Calculated properties

C2N2Te (Cmce), under 1.5 GPa | MACE-MPA-0+D3(BJ) (machine-learned potential) (remark: doubtful: it relaxed to a cell whose proportions differ from the given one's by over 8%) | mean atomic volume: 22.6 Å³/atom
Hf2TiRu (P4/mmm) | r²SCAN | mean atomic volume: 18.3 Å³/atom
Ba4SbTe2I (P2) | PBEsol (remark: doubtful: it relaxed to a cell whose proportions differ from the given one's by over 8%) | mean atomic volume: 42.5 Å³/atom
Mo4Mn5CrNi2 (C2/m) | SOGGA | mean atomic volume: 11.9 Å³/atom
Ti2NbCo6Ni3 (R3m), -1% biaxial strain in the (11-20) plane | HSE06 | mean atomic volume: 11.1 Å³/atom
CaCu3PdZn2 (Fmm2), +1.6% biaxial strain in the (001) plane | SevenNet-0 (machine-learned potential) | mean atomic volume: 15.8 Å³/atom
TaSn2Pt2Se10 (P-3m1) | r²SCAN+D3(BJ) | mean atomic volume: 23.4 Å³/atom
NiAs-type IrSn (P63/mmc), +1.5% equibiaxial strain in (11-20) | PET-OMAD-S (machine-learned potential) | mean atomic volume: 19.3 Å³/atom; vs experiment: unstrained IrSn (P63/mmc): volume 19.05 Å³/atom (diffraction)
Sn2Pb2HgS5 (Cm) | PBEsol | mean atomic volume: 24.0 Å³/atom
C7H8N4Te (P21) | HSE06+D3 | mean atomic volume: 11.2 Å³/atom
AuNiSn (P-62m), -0.8% biaxial strain in the (11-20) plane | PBEsol | mean atomic volume: 16.4 Å³/atom
γ''-NbNi3, -0.75% equibiaxial strain in (001) | PET-MAD-S 1.6 (machine-learned potential) | mean atomic volume: 12.0 Å³/atom; vs experiment: unstrained NbNi3 (I4/mmm): volume 12.14 Å³/atom (diffraction)
indium(II) telluride-I, -1.6% equibiaxial strain in (100) | r²SCAN | mean atomic volume: 32.7 Å³/atom; vs experiment: unstrained InTe (Fm-3m): volume 29.22 Å³/atom (diffraction)
calcium nitride chloride (R-3m) | r²SCAN | mean atomic volume: 19.0 Å³/atom
ordered In0.5Al0.5Sb (P3m1) | HSE06 | mean atomic volume: 32.0 Å³/atom
Hf3Pb2 (P4/mbm) | r²SCAN+SOC | mean atomic volume: 23.0 Å³/atom
CsCu2P (I41/amd), under 2 GPa | r²SCAN | mean atomic volume: 28.4 Å³/atom
Cd2MgSe3 (Immm) | PET-OMat-S (machine-learned potential) | mean atomic volume: 22.9 Å³/atom
La4NiAg2Ga (R-3m) | r²SCAN | mean atomic volume: 26.0 Å³/atom
Ag2ZnSnS3Te (Cm), Cm-ordered, unlike-pair fraction 50% | r²SCAN | mean atomic volume: 24.9 Å³/atom
HfSeH2 (R3m) | HSE06 | mean atomic volume: 11.9 Å³/atom
Mn5CuGe2 (Amm2), uniaxial strain ∥ [010]: -2% | r²SCAN | mean atomic volume: 13.7 Å³/atom
ordered Zr0.75Ti0.25Se2 (Cmmm) | PBEsol | mean atomic volume: 24.9 Å³/atom
Cd3HgZn4Se8 (R3m) | SevenNet-0 (machine-learned potential) | mean atomic volume: 26.8 Å³/atom